DFT results

r²SCAN+rVV10 predicts that the (130) surface of YIn11N12 [Cmc21] has a surface energy of 1.68 J/m².

HSE gives ordered MgSe0.5S0.5 [P-4m2] (temperature: 300) a lattice thermal conductivity in its best direction at 300 K by the Boltzmann equation in HSE06 of 21.73 W/(m K), a mean lattice thermal conductivity with one isotope of each element at 300 K by the Boltzmann equation in HSE06 of 21.65 W/(m K), a share of the heat-carrying phonons' scattering that is by four-phonon collisions at 300 K by the Boltzmann equation in HSE06 of 10.5 %, a free path beyond which half of the heat is carried at 300 K by the Boltzmann equation in HSE06 of 106.4 nm, a lattice thermal conductivity along a at 300 K by the Boltzmann equation in HSE06 of 21.73 W/(m K) and a lattice thermal conductivity along b at 300 K by the Boltzmann equation in HSE06 of 21.73 W/(m K).

r²SCAN predicts that BaS3 [P-421m] has a formation energy of -1.28 eV per atom.

HSE predicts that Rb2AgVSe4 [Fddd] has a calculated band gap of 1.97 eV.

r²SCAN+rVV10 predicts that the (100) surface plane of NO2F [C2/c] has a surface energy of 0.08 J/m².

r²SCAN gives Ti4MoN2 [I4/mmm] a formation energy of -1.20 eV per atom.

GGA-PBEsol predicts that As3Te4 [R-3m] has a resistivity at 300 K of a square wire 8 nm wide of 37.0 μΩ cm.

r²SCAN+U predicts that KFe2SbO6 [R-3] has a density of 3.97 g/cm³ and an energy above competing phases of 58 meV/atom.

r²SCAN predicts that Ca4TlPb3 [I4/mmm] has a volume of 29.2 Å³ per atom.

r²SCAN+rVV10 gives KIn2Sb2 [R-3m] a formation energy of -0.33 eV per atom.

r²SCAN gives Rb4La2BiSbF16 [P1] a magnetic moment of 0.00 μB per atom.

r²SCAN with independent particles and HSE06's gap, at 589 nm gives Mg3As2I12 [P2/m] a birefringence at 589 nm, if that lies below the direct gap of 0.229 and a refractive index at 589 nm, if that lies below the direct gap of 2.54.

r²SCAN gives ZrSn2O6 [Pnnm] a bulk modulus of 209 GPa.

r²SCAN+rVV10 gives VS [Cmcm] (remark: without scattering by spins) a lattice thermal conductivity along a at 300 K by the Boltzmann equation in r2SCAN of 14.15 W/(m K), a lattice thermal conductivity along b at 300 K by the Boltzmann equation in r2SCAN of 9.74 W/(m K), a lattice thermal conductivity along c at 300 K by the Boltzmann equation in r2SCAN of 12.57 W/(m K), a mean lattice thermal conductivity with one isotope of each element at 300 K by the Boltzmann equation in r2SCAN of 12.20 W/(m K) and a lattice thermal conductivity in its best direction at 300 K by the Boltzmann equation in r2SCAN of 14.15 W/(m K).

r²SCAN+rVV10 gives Sn5Te4Se [I4/m] a bulk modulus of 48 GPa.

TASK gives As2Se3 [Pnma] a calculated excess of the least direct gap over the band gap in TASK of 0.04 eV.

r²SCAN+rVV10 predicts that the (110) surface plane of Sb4As3Se [Pm] has a surface energy of 0.36 J/m².

r²SCAN+rVV10 gives NaBaCdBi [F-43m] a magnetic moment of 0.00 μB per atom.

r²SCAN+rVV10 gives WAs2Te2 [P3m1] a volume of 25.9 Å³ per atom.

Boltzmann equation in the hybrid HSE06 predicts that ordered Cs0.5Na0.5VSi2O6 [C2/m] (temperature: 300) has a mean width of the phonons, as a share of their frequency, at 300 K by the Boltzmann equation in HSE06 of 1.12 % and a share of the lattice thermal conductivity that is tunnelling between modes at 300 K by the Boltzmann equation in HSE06 of 4.95 %.

r²SCAN predicts that Cr2PN3 [Cmc21] has a density of 4.70 g/cm³, an energy above competing phases of 197 meV/atom and a cohesive energy of 4.62 eV/atom.

r²SCAN+rVV10 gives rhombohedral BiI3 [R-3] a magnetic moment of 0.00 μB per atom.

r²SCAN gives Ca3Mg2Al4Si4P2 [C2/m] a formation energy of -0.60 eV per atom.

HSE predicts that LiGaO2 [I-42d] (temperature: 300) has a lattice thermal conductivity in its best direction at 300 K by the Boltzmann equation in HSE06 of 29.88 W/(m K), a mean lattice thermal conductivity with one isotope of each element at 300 K by the Boltzmann equation in HSE06 of 23.06 W/(m K), a share of the heat-carrying phonons' scattering that is by four-phonon collisions at 300 K by the Boltzmann equation in HSE06 of 3.4 %, a free path beyond which half of the heat is carried at 300 K by the Boltzmann equation in HSE06 of 68.6 nm, a lattice thermal conductivity along a at 300 K by the Boltzmann equation in HSE06 of 18.87 W/(m K) and a lattice thermal conductivity along b at 300 K by the Boltzmann equation in HSE06 of 18.87 W/(m K). When LiGaO2 (Pna21) is measured, the thermal conductivity is 17 W/(m K) (single crystal, 295 K, 3-omega).